Simulation summary

formula & space group & method & remark & calculated band gap [eV] & measured \\
\hline
P4S10 & P-1, triclinic & r2SCAN+rVV10 & - & 2.6 & - \\
intermetallic Sc3Ni8Au & R3m, rhombohedral & r²SCAN & - & 0.0 & - \\
Ba2BiCmO6 & P2_1/c, monoclinic & HSE06 & - & 2.2 & - \\
Ag2TeSe3 & Immm, orthorhombic & HSE06 & - & 0.0 & - \\
copper chromium tungsten oxide CuCrW2O8 & C2/c, monoclinic & r2SCAN+U & - & 0.8 & - \\
Ga2Mg2Te2S3 & P-3m1, trigonal & GW (G0W0 from r2SCAN) & - & 2.5 & - \\
Ir4PtIn5 & P4/mmm & r²SCAN & - & 0.0 & - \\
YZr2F11 & Ibam & r²SCAN & - & 6.6 & - \\
Y2Tl2Te3S & P3m1, trigonal & HSE06 & - & 1.3 & - \\
intermetallic Sc6Zn2Al & Immm, orthorhombic & r²SCAN & - & 0.0 & - \\
Sb4O5F2 & P2_1/c, monoclinic & HSE06 & - & 3.9 & - \\
sodium thallium indium chloride NaTl3In2Cl6 & C2/m, monoclinic & HSE06 & - & 2.3 & - \\
calcium lead phosphide CaPb2P2 & P6_3/mmc, hexagonal & HSE06 & - & 0.5 & - \\
cesium thallium lead bromide CsTlPb2Br6 & R3, rhombohedral & r2SCAN+rVV10 & - & 2.6 & - \\
potassium vanadium iodide K2VI5 & C2, monoclinic & HSE06 & - & 2.3 & - \\
ZrCuGe & Pnma & r²SCAN & - & 0.0 & - \\
monoclinic W2HoKO8 & - & HSE06 & 4f levels left out & 5.2 & - \\
indium tin selenide In4SnSe7 & Pmn2_1, orthorhombic & HSE06 & - & 2.3 & - \\
TlRbGeOSeS & C2/m, monoclinic & r2SCAN+rVV10 & - & 2.3 & - \\
intermetallic Sc3MgAg2 & P4/mmm, tetragonal & r²SCAN & - & 0.0 & - \\
rubidium lithium gold hydride Rb2LiAuH4 & Fddd, orthorhombic & HSE06 & - & 3.0 & - \\
ScInSe2 & R3m & HSE06 & - & 0.4 & - \\
rubidium plutonium bromide RbPu2Br6 & P-31m, trigonal & r2SCAN+rVV10 & - & 0.3 & - \\
rhombohedral CrCl3 & R-3, rhombohedral & HSE06 & - & 3.9 & optical gap 1.76 eV (single crystal, low-temperature absorbance) \\